At the PBEsol level, ordered Ru2Ge0.5Si0.5 (space group P4/mmm, tetragonal) (using the Pt4GeSi cell parameters) shows a near-Fermi-level density of states (DOS, window half-width ≈ 0.2 eV) of 1.445 states/eV per atom, a Drude plasma energy ħω_p averaged over directions of 6.672 eV, an ω_p (basal plane) of 7.195 eV, an unscreened plasma frequency along c of 5.479 eV, a (ρλ)_avg over directions of 5.166 10⁻¹⁶ Ω m² and a ρλ figure of merit for basal-plane transport of 4.473 10⁻¹⁶ Ω m².
At the PET-OMAD-S (machine-learned potential) level, ScAuS2 (space group R-3m, rhombohedral) shows a softest optical mode frequency at q = 0 (negative if unstable) of 74.53 1/cm.
According to PET-OMAD-S (machine-learned potential), Al2Co (space group Fm-3m, cubic) has a Voigt–Reuss–Hill shear modulus of 62.60 GPa, a polycrystalline Young's modulus (Hill) of 158.6 GPa, an elastic modulus C11 of 201.9 GPa, an elastic modulus C12 of 69.16 GPa, an elastic modulus C44 of 60.21 GPa and a highest zone-center phonon frequency of the computed cell of 332.3 1/cm.
According to SOGGA, Ta4GaGeC2 (space group P-6m2) has a near-Fermi-level density of states (DOS, window half-width ≈ 0.2 eV) of 0.376 states/eV per atom.
According to PBEsol, MoTaCN (space group P-3m1, trigonal) (remark: without LO-TO splitting) has a highest Γ-point phonon frequency of 691 1/cm.
According to PBEsol, CaRuNiO6 (space group P312) has a bulk modulus B of 111 GPa.
According to HSE06+D3(BJ), SOF2 (space group Pca21) (remark: without LO-TO splitting) has a highest Γ-point phonon frequency of 1324 1/cm.
At the r2SCAN level, Al5Ga2As2Sb5 (space group R3m, rhombohedral) shows a hole effective mass (harmonic mean over directions) of 0.168 m₀.
According to PBEsol, Sc3Se2O2 (space group C2/m, monoclinic) has an elastic-constant Debye temperature T_D of 354.2 K.
At the HSE06 level, AlCa3O (space group Pm-3m, cubic) ([110] axis strained uniaxially by +0.5%) shows a near-Fermi-level density of states (DOS, window half-width ≈ 0.2 eV) of 0.508 states/eV per atom.
According to M05-2X, Bi3Pd2Fe2Zr4Sb (space group C2, monoclinic) has a theoretical electronic band gap of 2.96 eV.
According to HSE06+D3(BJ), PtSnTiSe6 (space group P3m1, trigonal) (remark: without LO-TO splitting) has a highest Γ-point phonon frequency of 305 1/cm.
According to LDA, ordered Cs0.5Rb0.5Br (space group P4/mmm, tetragonal) (using the CsRbCl2 cell parameters) has a theoretical electronic band gap of 4.41 eV.
At the HSE06 level, ZnHgMgTe3 (space group Pmm2, orthorhombic) shows a theoretical lowest direct bandgap of 1.421 eV.
At the HSE06 level, V2Sr3O8 (space group R-3m, rhombohedral) shows a theoretical lowest direct bandgap of 5.476 eV. Experiment gives V2Sr3O8 (R-3m) a band gap of 3.75 eV (powder, UV-vis diffuse reflectance).
At the revTPSS level, TaSe2 (space group R-3m) (+3% biaxial strain in the (0001) plane, other dimensions held) shows a near-Fermi-level density of states (DOS, window half-width ≈ 0.2 eV) of 0.635 states/eV per atom and an average v_F of 4.364 10⁵ m/s.
According to N12, SrBaN6Cl2 (space group Pm, monoclinic) has a heat of formation of -0.83 eV per atom.
According to PBEsol, Si4GeSn3 (space group P-43m) has a heat of formation of 0.13 eV per atom.
According to r2SCAN, Cd2Zn3Se3Te2 (space group R3m) (+1% biaxial strain in the (11-20) plane) has an E(ε) − E(0) of 1.603 meV/atom and a half-trace of the in-plane stress tensor (compression negative) of 0.930 GPa.
At the HSE06 level, ZnMg3STe3 (space group R3m, rhombohedral) shows an elastic modulus C33 of 72.32 GPa, an elastic modulus C44 of 14.98 GPa, a ν_H of 0.329, a v_L (polycrystal) of 4.132 km s⁻¹, a v_t (polycrystal) of 2.087 km s⁻¹ and an elastic-constant Debye temperature T_D of 225.2 K.
At the HSE06 level, ordered Sr0.5Ca0.5Si2 (space group I-4m2, tetragonal) shows a near-Fermi-level density of states (DOS, window half-width ≈ 0.2 eV) of 0.246 states/eV per atom.
According to PBEsol, ordered GaSe1.75S0.25 (space group P1, triclinic) (remark: doubtful) has a mean clamped-ion dielectric constant of 10.56 and a long-wavelength index of refraction (isotropic average) of 3.250.
According to r2SCAN+rVV10, GeSbSe3 (space group R3m) (on the lattice of GeSbTe3) has a near-Fermi-level density of states (DOS, window half-width ≈ 0.2 eV) of 0.843 states/eV per atom.
According to r2SCAN+D3(BJ)-ATM, Cd2ZnMg2O5 (space group Imm2, orthorhombic) has a hole effective mass (harmonic mean over directions) of 1.268 m₀.